Simulation summary

NbWSe2Te2 (#156) by rev-vdW-DF2 → electronic density of states near the Fermi level (within about 0.2 eV) 0.574 states/eV per atom
Sr2CuB2O6 (R-3m), at 12 GPa by PET-OMat-S (machine-learned potential) → atomic volume 10.6 Å³ per atom; vs experiment: Sr2CuB2O6 (P21/c) at ambient pressure: volume 12.26 Å³/atom (diffraction)
K5NBr2 (#123), at 0.5 GPa by DFT (PBE) → atomic volume 33.3 Å³ per atom
PtSe2 (Pa-3) by PBE+D3(BJ) → S-wave velocity of the polycrystalline material 1.901 km s⁻¹, Debye temperature derived from elastic moduli 237.1 K
La2Ag4MgTl (#123) by revPBE → electronic density of states near the Fermi level (within about 0.2 eV) 0.722 states/eV per atom
Ti3Pb (#194), under biaxial strain of +2.4% in the (0001) plane by r2SCAN meta-GGA → lattice parameter a 6.099 angstrom, unit-cell parameter c 4.722 angstrom, mass density 7.660 g/cc, ⟨d_NN⟩ 2.925 angstrom, distance from titanium to the closest atom in its first coordination shell 2.905 angstrom, longest Ti–neighbour distance in the first coordination sphere 3.168 angstrom
ordered Ga0.5Al0.5BN2 (#8) by MACE-MPA-0 (machine-learned potential) → VRH shear modulus G 130.5 GPa, Hill-averaged Young's modulus 328.1 GPa, ν_VRH 0.257, Vickers hardness predicted by an empirical model 19.71 GPa, polycrystalline longitudinal elastic wave velocity v_l 9.623 km s⁻¹, S-wave velocity of the polycrystalline material 5.504 km s⁻¹
2H-YCuO2 (P63/mmc), at 12 GPa by DFT-LDA → atomic volume 13.6 Å³ per atom
AgCu3Ni2Sn2 (Amm2), -1.5% biaxial strain in the (010) plane by r2SCAN meta-GGA → electronic density of states near the Fermi level (within about 0.2 eV) 0.431 states/eV per atom
zinc-blende SiGe (F-43m) by DFT (PBE) → structural energy difference relative to the I-4m2 form -296.4 meV atom⁻¹
Mn3Co3GaGe (#99) by DFT-LDA → magnetic moment 1.27 μB per atom
V2WMoTe8 (P-6m2) by DFT (PBE) → electronic density of states near the Fermi level (within about 0.4 eV) 0.314 states/eV per atom, DOS spin polarization near E_F -15.89 %, largest local magnetic moment (spin contribution) 1.311 μB
La3NbO7 (#63), -1.2% [100] uniaxial strain by r2SCAN meta-GGA → longest O–neighbour distance in the first coordination sphere 2.432 angstrom, ⟨ε_⊥⟩ 0.486 %
VSe2 (#160) by PBE+D3(BJ) → mass density 6.086 g/cc, ⟨d_NN⟩ 2.477 angstrom, lattice parameter a 3.297 angstrom, unit-cell parameter c 18.16 angstrom, mean distance between the vanadium site and the 6 closest atoms 2.478 angstrom
LuYTa2O8 (#5) by SevenNet-l3i5 (machine-learned potential) → min. optical phonon freq. at Γ (imag. as negative) 96.22 cm-1
PbBi2ZrO6 (#146), R3 ordering, 20% unlike pairs by DFT-LDA → atomic volume 15.3 Å³ per atom
In2GaAlN4 (I-42m) by PET-MAD-S 1.6 (machine-learned potential) → E_f -0.58 eV/atom
hexagonal WO3 (P6/mmm) by DFT-LDA → lattice parameter a 7.376 angstrom, unit-cell parameter c 3.791 angstrom, mass density 6.466 g/cc, ⟨d_NN⟩ 1.897 angstrom, smallest separation between any tungsten atom and another atom 1.896 angstrom; vs experiment: a = 7.298, c = 3.899 Å (diffraction); WO3 (P21/c): density 7.16 g/cm³ (crystalline, approximate)
Ti3SiO8 (#10) by DFT (PBE) → mean distance between the titanium site and the 6 closest atoms 1.966 angstrom
Na3AsS4 (#217), lattice fixed to that of Na3PS4 by DFT-LDA → calculated band gap 1.09 eV
Cs2AuPI6 (#123) by PET-OMAD-S (machine-learned potential) → atomic volume 36.6 Å³ per atom
gamma-Si3N4 (Fd-3m) by PBE0@PBE → calculated band gap 5.43 eV; vs experiment: band gap 4.8 eV (c (cubic))
ordered SnS0.4Se0.2Te0.4 (#107), at 3 GPa by DFT (PBE) → relative change in volume ΔV/V_0 -6.981 %
zinc-blende MgO by DFT (PBE) → VRH shear modulus G 47.20 GPa, Hill-averaged Young's modulus 124.6 GPa, elastic stiffness constant C11 143.3 GPa, elastic stiffness constant C12 101.3 GPa, elastic stiffness constant C44 80.49 GPa; vs experiment: MgO (periclase, Fm-3m): shear modulus 131 GPa (298 K, isotropic aggregate (VRH)); MgO (rock-salt, Fm-3m): Young's modulus 300 GPa